## Li2NbOsO6 [R-3]
MACE-MPA-0 (machine-learned potential) results
elastic constant C44: 80.97 GPa

## 2H-GaAs
PET-OMAD-S (machine-learned potential) results
lowest optical phonon at the zone centre (negative if imaginary): 51.49 cm⁻¹

## TiO2 [P42/nmc]
DFT-LDA results
volume: 9 Å³ per atom
experimental value: TiO2 (P42/mnm): volume 10.41 Å³/atom (diffraction)

## ZrSeTe [P-6m2], cell parameters taken from MoSeTe
rev-vdW-DF2 results
density of states within about 0.2 eV of the Fermi level: 0.752 states/eV per atom

## SnSi2C3 [P3m1], (0001) biaxial strain, ε = -1%
PET-OMAD-S (machine-learned potential) results
lowest optical phonon at the zone centre (negative if imaginary): 129.0 cm⁻¹

## Mo3Ni [Pm-3m]
GGA-PBEsol results
remark: without LO-TO splitting
highest zone-center phonon frequency: 269 cm⁻¹

## ordered ReS1.5Se0.5, atomically thin sheet
rSCAN results
density of states within about 0.2 eV of the Fermi level: 0.284 states/eV per atom

## Ti2CoCu [P4/mmm], (100) biaxial strain, ε = +1%
DFT-LDA results
density of states within about 0.2 eV of the Fermi level: 1.298 states/eV per atom
mean Fermi velocity: 2.392 10⁵ m/s
largest spin moment on one atom: 0.000 μB

## ordered Sn0.25Ge0.75O2 [P2], under uniaxial strain of +1% in the [001] direction
GGA-PBEsol results
static dielectric constant: 15

## Ru2RhCo [Pmm2]
GGA-PBEsol results
net magnetic moment: 0.0 μB per atom

## PbSnF2I2 [P4mm]
GGA-PBEsol results
hole mass (harmonic mean over directions): 1.304 m_e

## cubic perovskite CsCaCl3, +3% biaxial strain parallel to (110), zero out-of-plane strain
PET-MAD-S 1.6+D3(BJ) (machine-learned potential) results
remark: without LO-TO splitting
highest zone-center phonon frequency: 256 cm⁻¹